Crystal; Symmetry; System; Method; Remark; Result; experiment
stannite Cu2ZnGeS4; I-42m; neutral Cu interstitial, 32-atom cell, from the pure elements; DFT-PBEsol; -; defect formation enthalpy ΔHf 1.88 eV; -
AgAl5S8; F-43m; -; HSE06@PBE; -; "calculated width of the largest electronic gap close to EF 2.470 eV; calculated HOMO-LUMO energy gap ΔEHL 2.470 eV"; -
WSTe; -; sheet; DFT-PBEsol; doubtful; electron affinity χ 4.53 eV; -
CdCl2; R-3m; -; DFT (LDA); -; volume per atom 22.8 Å^3/atom; volume 24.94 Å³/atom (diffraction)
B2AsSb; P-4m2; -; MACE-MPA-0 (machine-learned potential); -; volume per atom 16.0 Å^3/atom; -
SnSi2Ge3N8; Pm; -; DFT-PBEsol; doubtful; harmonic mean of the directional hole effective masses 1.750 m₀; -
B6AsP2Sb3; P31m; -; DFT-PBE; doubtful: the gap is so narrow that the bands may be inverted; electron effective mass 0.34 m₀; -
Pb2SeTe; R-3m; (11-20) surface, 4.4 Å film; DFT-PBEsol; -; VBM depth below vacuum 4.76 eV; -